Simulation summary

Within SevenNet-0+D3(BJ) (machine-learned potential), Ga$_2$InN$_3$ (Immm, orthorhombic) (remark: without LO-TO splitting) is found to have a maximum zone-center phonon frequency (no LO-TO splitting) of 531 cm-1.

HfSiC$_2$ (P6$_3$mc, hexagonal) was studied in PET-MAD-S 1.6 (machine-learned potential) (remark: without LO-TO splitting), where its maximum zone-center phonon frequency (no LO-TO splitting) equals 872 cm-1.

Within DFT-PBEsol, an isolated sheet of HfSnSe$_4$ (remark: without LO-TO splitting) is found to have a maximum zone-center phonon frequency (no LO-TO splitting) of 230 cm-1.

rock-salt hafnium nitride ((001) in-plane biaxial strain of -0.8%) was studied in DFT-PBE (remark: without LO-TO splitting), where its maximum zone-center phonon frequency (no LO-TO splitting) equals 510 cm-1.

ordered Ta$_{0.5}$Nb$_{0.5}$W (P2/m, monoclinic) was studied in DFT-PBEsol (remark: without LO-TO splitting), where its maximum zone-center phonon frequency (no LO-TO splitting) equals 248 cm-1.

Within MACE-MPA-0 (machine-learned potential), RbCuAlN$_2$ (P-4m2, tetragonal) (remark: without LO-TO splitting) is found to have a maximum zone-center phonon frequency (no LO-TO splitting) of 506 cm-1.

ordered Ga$_{0.5}$Al$_{0.5}$N (P3m1, trigonal) ((11-20) in-plane biaxial strain of +2%) was studied in SevenNet-0 (machine-learned potential) (remark: without LO-TO splitting), where its maximum zone-center phonon frequency (no LO-TO splitting) equals 642 cm-1.

CoCuAl (I4mm, tetragonal) was studied in DFT-PBEsol (remark: without LO-TO splitting), where its maximum zone-center phonon frequency (no LO-TO splitting) equals 328 cm-1.

Within CHGNet 0.3.0 (machine-learned potential), Co$_2$PF (R-3m, rhombohedral) (remark: doubtful: it relaxed to a cell whose proportions differ from the given one's by over 8%; without LO-TO splitting) is found to have a maximum zone-center phonon frequency (no LO-TO splitting) of 297 cm-1.

In$_2$Al$_3$P$_2$As$_3$ (R3m, rhombohedral) (at p = 2 GPa) was studied in DFT (r2SCAN) (remark: without LO-TO splitting), where its maximum zone-center phonon frequency (no LO-TO splitting) equals 446 cm-1.

Hf$_5$SiN$_8$ (R-3m, rhombohedral) was studied in PET-OMAD-S (machine-learned potential) (remark: without LO-TO splitting), where its maximum zone-center phonon frequency (no LO-TO splitting) equals 837 cm-1.

Within SevenNet-l3i5 (machine-learned potential), ZnCrSi (C2, monoclinic) (remark: without LO-TO splitting) is found to have a maximum zone-center phonon frequency (no LO-TO splitting) of 357 cm-1.

Within GFN1-xTB (tight binding), ordered Sn$_{0.125}$Si$_{0.875}$ (Amm2, orthorhombic) (remark: without LO-TO splitting) is found to have a maximum zone-center phonon frequency (no LO-TO splitting) of 461 cm-1.

rutile germanium dioxide (P4$_2$/mnm, tetragonal) ((001) in-plane biaxial strain of -2%) was studied in DFT-PBE (remark: without LO-TO splitting), where its maximum zone-center phonon frequency (no LO-TO splitting) equals 822 cm-1. When unstrained GeO2 (rutile, P42/mnm) is measured, the highest zone-centre phonon is 870 cm⁻¹ (B2g Raman).

SiGe7 (Pmm2) (+1.5% shear strain between [100] and [010]) was studied in GFN1-xTB (tight binding) (remark: without LO-TO splitting), where its maximum zone-center phonon frequency (no LO-TO splitting) equals 310 cm-1.

PbZnTe$_2$ (P-4m2, tetragonal) was studied in DFT (LDA) (remark: without LO-TO splitting), where its maximum zone-center phonon frequency (no LO-TO splitting) equals 167 cm-1.

Within PET-OMat-S (machine-learned potential), NbMnC (I-4m2, tetragonal) (remark: without LO-TO splitting) is found to have a maximum zone-center phonon frequency (no LO-TO splitting) of 768 cm-1.

Al3As2Sb (P3m1) was studied in PET-OMAD-S (machine-learned potential) (remark: without LO-TO splitting), where its maximum zone-center phonon frequency (no LO-TO splitting) equals 354 cm-1.

ordered In$_{0.5}$Ga$_{0.5}$Se (R3m, rhombohedral) ((0001) in-plane biaxial strain of +1%) was studied in PET-OMat-S+D3(BJ) (machine-learned potential) (remark: without LO-TO splitting), where its maximum zone-center phonon frequency (no LO-TO splitting) equals 256 cm-1.

Within SevenNet-0 (machine-learned potential), LaSc$_2$LuO$_6$ (R32, rhombohedral) (remark: without LO-TO splitting) is found to have a maximum zone-center phonon frequency (no LO-TO splitting) of 665 cm-1.

Within PET-MAD-S 1.6 (machine-learned potential), NbZn (P4/mmm) (remark: without LO-TO splitting) is found to have a maximum zone-center phonon frequency (no LO-TO splitting) of 243 cm-1.

Within DFT (r2SCAN), cubic cesium lead bromide (Pm-3m, cubic) (remark: without LO-TO splitting) is found to have a maximum zone-center phonon frequency (no LO-TO splitting) of 86 cm-1.

Within PET-MAD-S 1.6 (machine-learned potential), gallium nitride ((0001) in-plane biaxial strain of +2%) (remark: without LO-TO splitting) is found to have a maximum zone-center phonon frequency (no LO-TO splitting) of 667 cm-1. Experiment gives unstrained GaN (P63mc) a highest zone-centre phonon of 692 cm⁻¹ (300 K, inelastic x-ray scattering).

Within DFT-PBEsol, Cd2AsCl (R3m) (+2.4% biaxial strain in the (0001) plane, other dimensions held) (remark: without LO-TO splitting) is found to have a maximum zone-center phonon frequency (no LO-TO splitting) of 199 cm-1.

Within PET-OMat-S (machine-learned potential), ScZrMnCo (P4mm, tetragonal) (remark: without LO-TO splitting) is found to have a maximum zone-center phonon frequency (no LO-TO splitting) of 246 cm-1.

Within DFT-PBEsol, GaI3O9 (P63) (on the lattice of AlI3O9) (remark: without LO-TO splitting) is found to have a maximum zone-center phonon frequency (no LO-TO splitting) of 788 cm-1.

FeCoF4 (Cmmm) was studied in DFT-PBE (remark: doubtful; without LO-TO splitting), where its maximum zone-center phonon frequency (no LO-TO splitting) equals 436 cm-1.

GaBN$_2$ (P-6m2, hexagonal) was studied in DFT (LDA) (remark: without LO-TO splitting), where its maximum zone-center phonon frequency (no LO-TO splitting) equals 1079 cm-1.

Within DFT-PBEsol, an isolated sheet of SnSSe (at the lattice parameters of PtSSe) (remark: without LO-TO splitting) is found to have a maximum zone-center phonon frequency (no LO-TO splitting) of 345 cm-1.

CdZn2STe2 (Cm) was studied in Stillinger-Weber (force field) (remark: without LO-TO splitting), where its maximum zone-center phonon frequency (no LO-TO splitting) equals 417 cm-1.

TaWMoP$_3$ (P3m1, trigonal) was studied in PET-OMAD-S (machine-learned potential) (remark: without LO-TO splitting), where its maximum zone-center phonon frequency (no LO-TO splitting) equals 432 cm-1.

Within DFT-PBEsol, cubic Laves phase ZrV$_2$ (remark: without LO-TO splitting) is found to have a maximum zone-center phonon frequency (no LO-TO splitting) of 255 cm-1.